DFT results

DFT (PBEsol) run on Ga2InP2As (space group Imm2), -0.8% uniaxial strain along [100] finished: V/N = 22.5 A^3/atom
DFT (PBE) run on NiO (space group Fm-3m), -2% biaxial strain in the (110) plane finished: V/N = 9.2 A^3/atom; vs measured: unstrained NiO (Fm-3m): volume 9.11 Å³/atom (diffraction)
HSE06@PBE run on Zn2CdGa2GeO8 (space group Cm), uniaxial strain ∥ [010]: -0.5% finished: computed energy band gap = 2.23 eV
r2SCAN meta-GGA run on CdSnGe2O7 (space group C2), uniaxial strain ∥ [100]: -2% finished: V/N = 12.9 A^3/atom
DFT-LDA run on WMo3O12 (space group Pm) (remark: doubtful: it includes the strain energy of another functional's geometry) finished: formation energy = -2.25 eV/atom
MACE-MPA-0 (machine-learned potential) run on ZnSnO3 (space group C2/m) finished: formation energy = -1.70 eV/atom
GFN1-xTB (tight binding) run on Ru (remark: without LO-TO splitting) finished: ω_max(Γ) = 200 cm^-1
r2SCAN meta-GGA run on NbWCN (space group P3m1) finished: density of states within about 0.2 eV of the Fermi energy = 0.109 states/eV per atom